compound, symmetry, case, theory, remark, result, measured
Pb2IF3, "P4/nmm, No. 129", -, HSE06, -, calculated smallest valence-to-conduction band separation at the same k-point 3.26 eV, -
Na3H3O2, "Cm, No. 8", -, r2SCAN, -, signed distance to the hull of all other phases (positive above) 27 meV/atom, -
Cd5Nb22C22, "I4/mmm, No. 139", -, r2SCAN, -, density 7.85 g/cm^3; signed distance to the hull of all other phases (positive above) 35 meV/atom; cohesion energy 6.96 eV/atom; DOS at the Fermi level 0.36 per eV per atom, -
SbCl3, P63/mmc, -, the Bethe-Salpeter equation (on r2SCAN's bands), -, E_b^BSE (lowest singlet exciton) 1.089 eV; E(first bright exciton) − E(S_1) 470 meV; total oscillator strength of the first bright excitonic transition 0.38 per nm³; oscillator strength of the first bright exciton along its strongest polarization direction 0.6 per nm³; singlet–triplet energy gap ΔE_ST 819.8 meV, -
PbCaBr4, "P2_1/c, No. 14", -, rev-vdW-DF2, -, volume 34.5 Å³/atom, -
Ta2SnO6, "P-31m, No. 162", -, "a calculation of effective masses (r2SCAN on HSE06's structure, without spin-orbit coupling)", -, ⟨m_h*⟩ (r²SCAN) 0.63 m_0; electron DOS mass 3.10 m_0; minimum directional electron effective mass 0.80 m_0; maximum directional electron effective mass 1.18 m_0; splitting between the lowest and next conduction bands at the conduction band minimum 0.81 eV; hole density-of-states effective mass 0.62 m_0, -
pyrite-type RuTe2, -, -, r2SCAN, without LO-TO splitting, ω_max(Γ) 229 1/cm, "highest zone-centre phonon 247 cm⁻¹ (single crystal, 80 K, far-infrared reflectance peak)"
SrAcAlO4, I4mm, -, r2SCAN, -, net magnetic moment μ 0.00 μ_B/atom, -
ThBi3, Pm-3m, -, r2SCAN+rVV10, -, density 11.94 g/cm^3; signed distance to the hull of all other phases (positive above) 117 meV/atom; cohesion energy 3.90 eV/atom; DOS at the Fermi level 0.43 per eV per atom, -
PbPd2La2, "P4/mbm, No. 127", -, r2SCAN, -, formation enthalpy -0.91 eV/atom, -
ScZnAl2, P4/mmm, -, linear response in r2SCAN, -, r2SCAN electron-phonon coupling strength 0.20, -
Pd4Th3, "R-3, No. 148", -, r2SCAN+rVV10, -, volume 22.4 Å³/atom, -
AuSbTe, Pca21, -, r2SCAN+D4, -, signed distance to the hull of all other phases (positive above) 41 meV/atom, -
LN-type TiZnO3, -, -, r2SCAN, -, high-frequency relative permittivity 5.53; frequency of the softest optical mode at the Brillouin-zone center 126 1/cm; ω_max(Γ) with LO–TO splitting 790 1/cm, -
SiH2I2, Fmm2, -, r2SCAN+rVV10, -, calculated E_g 3.88 eV, -
CsSbO2, "C2/c, No. 15", temperature: 300, r2SCAN, -, "lattice thermal conductivity along the most conductive direction at 300 K (BTE, r2SCAN) 2.50 W/m-K; minimum over directions of the lattice thermal conductivity κ_l at 300 K from r2SCAN Boltzmann transport 0.58 W/m-K; lattice thermal conductivity anisotropy ratio κ_max/κ_min at 300 K (BTE, r2SCAN) 4.34; Tr(κ_L)/3 of the isotopically pure material at 300 K (BTE, r2SCAN functional) 1.38 W/m-K; mean relative spectral width of the phonon modes at 300 K from Boltzmann transport theory at the r²SCAN level 4.0 %; wave-like tunneling fraction of the lattice thermal conductivity at 300 K from the Boltzmann transport equation with r2SCAN 10 %", -